DFT results

* ZrSiO4 [I41/amd]: GGA-PBEsol a 6.618 angstrom, unit-cell parameter c 5.986 angstrom, mass density 4.644 g cm⁻³, mean nearest-neighbour (NN) spacing 1.715 angstrom, minimum first-shell coordination distance d_min of Zr 2.128 angstrom, maximum distance from Zr to its first-shell neighbors 2.266 angstrom [expt.: a = 6.61, c = 5.986 Å (diffraction), density 4.6 g/cm³ (zircon, pycnometry)]
* TaNbP2 [Imm2, #44], -1% strain applied along the [010] axis: GGA-PBEsol a 3.318 angstrom, cell parameter along the b axis 3.288 angstrom, unit-cell parameter c 11.33 angstrom, mass density 9.025 g cm⁻³, mean nearest-neighbour (NN) spacing 2.512 angstrom, minimum first-shell coordination distance d_min of P 2.509 angstrom
* GeZrO4 [Cmmm]: GGA-PBEsol a 6.537 angstrom, cell parameter along the b axis 6.678 angstrom, unit-cell parameter c 3.060 angstrom, mass density 5.664 g cm⁻³, mean nearest-neighbour (NN) spacing 1.942 angstrom, minimum first-shell coordination distance d_min of Ge 1.891 angstrom
* Ta2W2GeSi7 [Imm2, #44]: r2SCAN meta-GGA a 4.606 angstrom, cell parameter along the b axis 4.607 angstrom, unit-cell parameter c 16.00 angstrom, mass density 9.770 g cm⁻³, mean nearest-neighbour (NN) spacing 2.644 angstrom
* CoCuAl5 [Cm, #8], +1% (010) biaxial strain: GGA-PBEsol a 8.860 angstrom, cell parameter along the b axis 2.767 angstrom, unit-cell parameter c 8.112 angstrom, mass density 4.303 g cm⁻³, mean nearest-neighbour (NN) spacing 2.538 angstrom, minimum first-shell coordination distance d_min of Al 2.468 angstrom
* V2WN3 [P-62c, #190]: r2SCAN meta-GGA a 4.828 angstrom, unit-cell parameter c 5.419 angstrom, mass density 9.949 g cm⁻³, mean nearest-neighbour (NN) spacing 2.098 angstrom
* FeB2 [Pnma], -1% biaxial strain in the (010) plane: r2SCAN meta-GGA a 4.744 angstrom, cell parameter along the b axis 4.802 angstrom, unit-cell parameter c 3.678 angstrom, mass density 6.140 g cm⁻³, mean nearest-neighbour (NN) spacing 1.829 angstrom, minimum first-shell coordination distance d_min of B 1.736 angstrom
* CuTaS3 [Pnma, #62], +2% (001) biaxial strain: GGA-PBEsol a 9.578 angstrom, cell parameter along the b axis 3.543 angstrom, unit-cell parameter c 11.52 angstrom, mass density 5.789 g cm⁻³, mean nearest-neighbour (NN) spacing 2.279 angstrom, minimum first-shell coordination distance d_min of Ta 2.298 angstrom [expt.: CuTaS3 (Pnma): a = 9.49, b = 3.53, c = 11.82 Å (diffraction, on the paper's own axes)]
* LiAc4HgGe2 [R-3m, #166], +1% strain applied along the [0001] axis: r2SCAN meta-GGA a 5.572 angstrom, unit-cell parameter c 27.82 angstrom, mass density 8.398 g cm⁻³, mean nearest-neighbour (NN) spacing 3.370 angstrom, minimum first-shell coordination distance d_min of Ac 3.336 angstrom, maximum distance from Ac to its first-shell neighbors 3.965 angstrom
* Y3AlO6 [Cm, #8]: GGA-PBE a 13.82 angstrom, cell parameter along the b axis 3.486 angstrom, unit-cell parameter c 5.982 angstrom, mass density 4.827 g cm⁻³, mean nearest-neighbour (NN) spacing 2.063 angstrom, β (conventional cell) 111.6 °
* Ga3AlSb4 [P1, #1], ordered Cm structure with 42% unlike-atom pairs: GGA-PBEsol a 4.332 angstrom, cell parameter along the b axis 7.502 angstrom, unit-cell parameter c 7.504 angstrom, mass density 5.223 g cm⁻³, mean nearest-neighbour (NN) spacing 2.649 angstrom
* ε-Ag2V4O11: GGA-PBE a 15.60 angstrom, cell parameter along the b axis 3.556 angstrom, unit-cell parameter c 9.574 angstrom, mass density 4.646 g cm⁻³, mean nearest-neighbour (NN) spacing 1.793 angstrom, β (conventional cell) 126.7 ° [expt.: a = 15.48, b = 3.582, c = 9.537 Å (on the paper's own axes)]